First-principles data

Te11Se (P1), neutral Te vacancy (site 4 of 6), 36-atom cell, Te-rich; GGA-PBEsol; defect formation energy: 1.03 eV
tetragonal ordered Sc0.8Al0.2N(110) surface (I4/mmm), 6.6 Å film; r²SCAN (remark: doubtful: it includes the strain energy of another functional's geometry); surface energy: 1.20 J/m2
wurtzite aluminium nitride(10-10) surface (P63mc), 8.1 Å film; GGA-PBE; surface energy: 2.11 J/m2
simple cubic germanium(001) surface (Pm-3m), 10.8 Å film; r²SCAN; density of states within about 0.2 eV of the Fermi level: 0.446 states/eV per atom
corundum-type diindium trioxide(0001) surface (R-3c), 9.7 Å film; PBEsol+D3(BJ); ionization energy: 6.55 eV; vs experimental value: In2O3 (Ia-3): ionisation energy = 8.15 eV
TaWS4 (P-6m2), neutral W vacancy, 24-atom cell; rVV10; density of states within about 0.4 eV of the Fermi level: 0.641 states/eV per atom
hexagonal AlB3N4 (P63mc); MACE-MPA-0 (machine-learned potential); volume: 7.0 Å³/atom
rock-salt yttrium monoantimonide(110) surface (Fm-3m), 6.5 Å film; optB88-vdW; surface energy: 1.30 J/m2
monoclinic CuAl5(001) surface (P2/m), 6.7 Å film; DFT-LDA; surface energy: 0.94 J/m2
trigonal InGa2Bi3 (P3m1), neutral Bi vacancy (next to 3 Ga and 1 In), 24-atom cell; GGA-PBE; mean outward shift of the defect site's first shell of neighbours: -0.772 Å; largest shift of a host atom: 3.228 Å
Al3In (I4/mmm), neutral C interstitial, 36-atom cell; GGA-PBEsol; largest shift of a host atom: 0.389 Å
monoclinic GaAlO3 (Cm); r²SCAN+D3(BJ) (remark: doubtful: it includes the strain energy of another functional's geometry); energy of formation: -2.75 eV/atom
rhombohedral ordered ScAl0.5In0.5O3 (R3); LAK; volume: 11.4 Å³/atom
cubic CsRbZrCl6 (F-43m), neutral interstitial Li, 36-atom cell, from the pure elements; GGA-PBE; defect formation energy: -0.51 eV
triclinic In7Sb7S7P2Te12 (P1), middle pair; r²SCAN+D3(BJ); shortest distance between the two P atoms: 5.686 Å
chalcopyrite silver gallium disulfide(110) surface, 6.1 Å film; PW91; calculated smallest direct gap: 1.975 eV; vs experimental value: bulk AgGaS2 (I-42d): band gap = 2.73 eV (direct)
rhombohedral TiCrC2 (R-3m), neutral Ti vacancy, 28-atom cell, from the pure elements; r²SCAN (remark: doubtful: it includes the strain energy of another functional's geometry); defect formation energy: 5.37 eV
trigonal InGa5N6 (P3m1), As replacing N (site 1 of 6), 1 in 18; r²SCAN; substitution energy: 2.53 eV
CoAsS (P213); GGA-PBEsol; volume: 13.9 Å³/atom; vs experimental value: CoAsS (Pca21): volume = 14.51 Å³/atom (diffraction)
monoclinic ordered Hf0.5Ti0.5Ge0.5Si1.5 (C2); GGA-PBE; density of states within about 0.2 eV of the Fermi level: 0.350 states/eV per atom
rock-salt titanium(IV) carbide(110) surface, 9.1 Å film; WC (remark: doubtful: it includes the strain energy of another functional's geometry); surface energy: 3.95 J/m2; vs experimental value: TiC (Fm-3m): mean surface energy = 1.19 J/m² (polycrystal)
orthorhombic ordered NbS1.5Te0.5 (Pmn21), ultrathin sheet, 3 layers; GGA-PBEsol; density of states within about 0.2 eV of the Fermi level: 0.752 states/eV per atom
monoclinic ordered Sc0.25In0.25Al0.5N (P2/m); GGA-PBEsol (remark: doubtful); hole mass (harmonic mean over directions): 0.541 m_e
trigonal ordered Mg0.5Hg0.5Se(11-20) surface (P3m1), 6.4 Å film; PBE+D3; electron affinity: 3.94 eV